DFT-r2SCAN run on trigonal KAuAlP [#156] finished: average volume per atom = 26 A^3/atom
DFT-r2SCAN run on Cu3Ga [P63/mmc] finished: average volume per atom = 12 A^3/atom
r2SCAN+rVV10 run on monoclinic BiCuO2 [#15] finished: average volume per atom = 17 A^3/atom
DFT-r2SCAN run on triclinic Er2(C2O4)(HPO3)2·4H2O [#2] finished: average volume per atom = 10 A^3/atom [experiment: volume 10.39 Å³/atom (293 K, diffraction)]
vdW-DF-cx run on PbIF [P4/nmm] finished: average volume per atom = 26 A^3/atom [experiment: volume 26.33 Å³/atom (293 K, diffraction)]
DFT-r2SCAN run on trigonal RhPd8B [#162] finished: average volume per atom = 14 A^3/atom
r2SCAN+rVV10 run on tetragonal Tl2TeI4 [#139] finished: average volume per atom = 41 A^3/atom
DFT-r2SCAN run on hexagonal ScIrB4 [#187] finished: average volume per atom = 10 A^3/atom